C9H12O3 (P-1): calculated and measured properties

Volume: calculated: r2SCAN+rVV10 8.27 Å³/atom | lab: 8.92 Å³/atom (173 K, diffraction)